Computed values

compound & space group & system & method & remark & result & measured \\
\hline
TaZrMoSe6 & - & isolated sheet & HSE06 hybrid DFT & - & calculated energy band gap 0.0 eV & - \\
LiF & Fm-3m & - & HSE06@PBE & - & calculated energy band gap 11.6 eV & optical gap 12.61 eV (at an unstated temperature) \\
Hf$_3$ZrO$_8$ & P$\bar{4}$m2 & -0.8% biaxial strain in the (100) plane & DFT (PBEsol) & - & average electron effective mass 0.87 m0 & - \\
cubic perovskite strontium hafnate & - & at 2 GPa & DFT (PBE) & - & V/N 14 Å^3/atom & - \\
WS2 & P63/mmc & at 2 GPa & PBE+D3(BJ) & - & cell length a 3.137 Å; c-axis length 11.87 Å; ρ 8.143 g/cm³; average distance from each atom to its closest neighbor 2.401 Å; min. W–1NN distance 2.401 Å; maximum first-shell W–neighbour separation r$_{max}$ 2.401 Å & WS2 (tungstenite, P63/mmc) at ambient pressure: a = 3.18 Å; WS2 (tungstenite, hexagonal, P63/mmc) at ambient pressure: density 7.5 g/cm³ (283 K) \\
AlBNP & P3m1 & on the lattice of GaBNP & DFT (PBEsol) & without LO-TO splitting & maximum zone-center phonon frequency (no LO-TO splitting) 831 cm⁻¹ & - \\
Li8WO6 & R-3 & +3% biaxial strain in the (0001) plane & MACE-MPA-0 (machine-learned potential) & - & V/N 9 Å^3/atom & - \\
ReO3-type tungsten(VI) oxide & - & - & DFT (PBEsol) & - & ρ 6.973 g/cm³; average distance from each atom to its closest neighbor 1.904 Å; cell length a 3.808 Å; shortest W nearest-neighbor distance 1.904 Å & a = 3.772 Å (powder); WO3 (P21/c): density 7.16 g/cm³ (crystalline, approximate) \\